First-principles data

## ZnPd₃Sr₂Ge₄ (P4̄m2), uniaxial [001] strain of +1%, laterally clamped
r2SCAN+SOC results
DOS near EF (about ±0.2 eV): 0.433 states/eV per atom
strain energy Es: 0.834 meV per atom
σ (uniaxial, tension positive): 1.221 GPa

## PtCd₂Sr (Cmcm)
v2-sregTM results
DOS near EF (about ±0.2 eV): 0.488 states/eV per atom

## SiGe2C (P3m1)
r2SCAN+rVV10 results
DOS near EF (about ±0.2 eV): 0.250 states/eV per atom

## NbW4Mo5 (P4/mmm), +2% uniaxial strain along [001]
r2SCAN+rVV10 results
DOS near EF (about ±0.2 eV): 0.576 states/eV per atom

## Ta2MoOs (Fm-3m)
BEEF-vdW results
DOS near EF (about ±0.2 eV): 0.263 states/eV per atom
average vF: 5.017 10⁵ m/s

## CuAgRh₄ (Amm2)
r2SCAN+rVV10 results
DOS near EF (about ±0.2 eV): 1.587 states/eV per atom

## NbPt (Pmma), +1.2% shear strain between [010] and [001]
LAK results
DOS near EF (about ±0.2 eV): 0.812 states/eV per atom
average vF: 4.266 10⁵ m/s

## Hf2TiN (Cmmm)
r2SCAN results
DOS near EF (about ±0.2 eV): 0.582 states/eV per atom
average vF: 3.326 10⁵ m/s

## copper iron disulfide (CuFeS₂) (P4̄m2), at the lattice parameters of CuAlS₂
r2SCAN results
DOS near EF (about ±0.2 eV): 0.703 states/eV per atom
average vF: 2.130 10⁵ m/s
spin polarisation of the electronic states near the Fermi level: -41.00 %
highest spin moment of any atom: 3.612 μ_B
measured: unstrained CuFeS2 (chalcopyrite, tetragonal, I-42d): ordered moment = 3.57 μB (for Fe, 4.2 K, powder neutron diffraction)

## V₂PdS₂Se₄ (C2/m)
r2SCAN results
DOS near EF (about ±0.2 eV): 0.259 states/eV per atom

## scandium monophosphide (ScP) (P6₃/mmc)
LDA results
DOS near EF (about ±0.2 eV): 0.177 states/eV per atom
average vF: 4.809 10⁵ m/s

## NiPd₃Ti₂Ge₃ (Amm2)
SCAN results
DOS near EF (about ±0.2 eV): 0.863 states/eV per atom

## NiRu₅W₂ (Amm2), +2% equibiaxial strain in (001), other strain components zero
r2SCAN+SOC results
remark: doubtful: the average over energy may be far from the value at the Fermi level itself, and can even change the other way
DOS near EF (about ±0.2 eV): 0.692 states/eV per atom

## W3Co2Al3 (P-62m), +2.4% biaxial strain in the (11-20) plane
HISS results
DOS near EF (about ±0.2 eV): 0.329 states/eV per atom
strain energy Es: 17.66 meV per atom
average in-plane normal stress (+ tensile, − compressive): 8.725 GPa

## Sc2Cu2Sn (P4/mbm)
PBEsol results
remark: doubtful
DOS near EF (about ±0.2 eV): 0.478 states/eV per atom

## CoPt2AgAl4 (Pmmm)
mBEEF results
DOS near EF (about ±0.2 eV): 0.285 states/eV per atom
spin polarisation of the electronic states near the Fermi level: -3.45 %
highest spin moment of any atom: 1.093 μ_B